Computed values

When a (1 3 0)-oriented Zr4GaN2 surface [Cmcm] is calculated with DFT (r2SCAN), the work function is 3.60 eV.
We ran r²SCAN+rVV10 on InSbS2 [R-3m] and found that its redness a* less yellowness b* is -10.1.
We ran r²SCANh on In2Ge2O7 [Fd-3m] and found that its volume is 10.4 Å³ per atom. When In2Ge2O7 (C2/m) is measured, the volume is 12.73 Å³/atom (300 K, diffraction).
We ran DFT (r2SCAN) on a (10-10)-oriented K2Ca2Si2O7 surface [P-31m] and found that its ionization potential is 3.98 eV.
When Y3C2 [P-3m1] is calculated with DFT (r2SCAN), the spin polarisation of the current, negative for the minority spin is 0.00 %, the lowest plasma frequency of any direction is 1.05 eV, the highest plasma frequency of any direction is 2.53 eV, the resistivity times mean free path is 32.7 10⁻¹⁶ Ω m², the resistivity times mean free path, along the best axis is 23.8 10⁻¹⁶ Ω m² and the resistivity times mean free path, along the worst axis is 130.9 10⁻¹⁶ Ω m².
When Ni2TaAl [Fm-3m] (gap: HSE06, wavelength: 365, period: 100, width: 30, height: 150) is calculated with Meep, on PBEsol, the wire-grid extinction ratio at 365 nm is 49.7 dB and the wire-grid transmittance at 365 nm is 59 %.
When Sm4SnS2 [Cmcm] is calculated with DFT (r2SCAN), the shear modulus is 37 GPa and the Young's modulus is 94 GPa.
We ran hybrid DFT (HSE06) on tetragonal thallium monoselenide [I4/mcm] and found that its computed least direct gap is 1.08 eV. Experimentally, it has a smallest direct gap of 0.99 eV (in the basal plane, polarised optical measurement).
When Rb4NaNb5O15 [Pm] is calculated with HSEsol, the volume is 13.0 Å³ per atom.
When PZN [Cm] (gap: HSE06, wavelength: 589, thickness: 500) is calculated with an independent-particle absorption spectrum (r²SCAN, shifted to HSE06's gap), the computed height of the onset of absorption above the band gap is 0.53 eV, the refractive index at 589 nm is 2.45 and the birefringence at 589 nm is 0.100. In the lab, Pb3ZnNb2O9 (perovskite) shows a refractive index of 2.5 (single crystal, at 632.8 nm, in the basal plane, 293 K). In the lab, Pb3ZnNb2O9 (rhombohedral, R3m) shows a size of the birefringence of 0.013 (single crystal, 298 K, optically positive, no applied field).
When CuNiS2 [Cmc21] is calculated with r²SCAN+rVV10, the bulk modulus is 92 GPa.
When Gd2BiO2 [I4/mmm] is calculated with DFT (r2SCAN), the volume is 20.8 Å³ per atom.
We ran DFT (r2SCAN) on a (11-20)-oriented Sc3Zr2In3 surface [P63/mcm] and found that its surface energy is 1.40 J/m².
When PrMg5 [P6/mmm] is calculated with r²SCAN with the coupling to phonons, the Sommerfeld coefficient γ in r2SCAN is 14.53 mJ/(mol K²).
When Ca2ZnP2 [Cmc21] is calculated with TASK, the computed excess of the least direct gap over the band gap in TASK is 0.29 eV.
We ran DFT (r2SCAN) on BaSrY4O8 [Pmc21] and found that its lattice thermal conductivity along a at 300 K by the Boltzmann equation in r2SCAN is 6.50 W/(m K), its lattice thermal conductivity along b at 300 K by the Boltzmann equation in r2SCAN is 2.28 W/(m K), its lattice thermal conductivity along c at 300 K by the Boltzmann equation in r2SCAN is 2.64 W/(m K), its free path beyond which half of the heat is carried at 300 K by the Boltzmann equation in r2SCAN is 23.3 nm, its mean lattice thermal conductivity with one isotope of each element at 300 K by the Boltzmann equation in r2SCAN is 3.81 W/(m K) and its share of the heat-carrying phonons' scattering that is by four-phonon collisions at 300 K by the Boltzmann equation in r2SCAN is 11.9 %.